First-principles data

We ran DFT (r2SCAN) on PtCu6(100) in C2/m (film 4.3 angstroms in thickness) and found that its density of electronic states g(E) within roughly 0.2 eV on either side of the Fermi level is 0.358 states/eV per atom. We ran DFT (r2SCAN) on Al2S3(10-10) in R-3c (film 7.0 angstroms in thickness) and found that its surface energy per unit area is 0.45 J/m2. We ran rev-vdW-DF2 on a freestanding sheet of 2H-WTe2 in P63/mmc (3L) and found that its average nearest-neighbor distance ⟨d_NN⟩ is 2.736 angstrom, its vertical height h between the lowest and highest atoms is 17.75 angstrom and its mean layer spacing is 7.053 angstrom. We ran rSCAN on GeMg2Se3 in P-3m1 and found that its theoretical minimum direct band gap is 1.573 eV. Experiment gives Ga2PAs (alloy, F-43m) a band gap of 2.0 eV (300 K). When Ga2PAs in Pmc21 is calculated with vdW-DF, the theoretical E_gap is 0.32 eV. We ran DFT (PBE) on the (110) surface of zinc-blende InSb in F-43m (9.2 Å film) (remark: doubtful: it includes the strain energy of another functional's geometry) and found that its surface energy per unit area is 0.33 J/m2. We ran DFT (PBE) on Ti2SO3 in Amm2 (remark: doubtful: it includes the strain energy of another functional's geometry) and found that its ΔE_f is -2.45 eV per atom. When Y2TaNbO8 in C2 is calculated with HSE06@PBE, the theoretical largest gap near E_F is 5.634 eV and the theoretical E_LUMO − E_HOMO is 5.634 eV. When CdZnSe2(010) in Cm (film 6.2 angstroms in thickness) is calculated with DFT (LDA), the electron affinity (EA) is 3.91 eV. We ran DFT (PBEsol) on FeNiB(010) in Ima2 (film 7.5 angstroms in thickness) and found that its magnetic moment is 0.79 μ_B/atom. When the (11-20) surface of InGaPAs in P3m1 (4.1 Å film) is calculated with DFT (PBEsol), the surface energy per unit area is 0.52 J/m2. We ran DFT (r2SCAN) on ThCu2Si2 in P4/nmm and found that its atomic volume is 16.6 Å3/atom. When the (010) surface of ScGaN2 in Pmmn (6.7 Å film) is calculated with DFT (PBE), the theoretical minimum direct band gap is 1.919 eV. We ran PET-OMAD-S+D3(BJ) (machine-learned potential) on a sheet of WMoS2Se2 in Cm (2 layers) and found that its energy of cleavage is 0.90 J/m2. We ran DFT (r2SCAN) on MoReSe4 in Cm (remark: doubtful: it includes the strain energy of another functional's geometry) and found that its ΔE_f is -0.43 eV per atom. We ran DFT (PBE) on TaWN2 in P-6m2 and found that its atomic volume is 10.6 Å3/atom.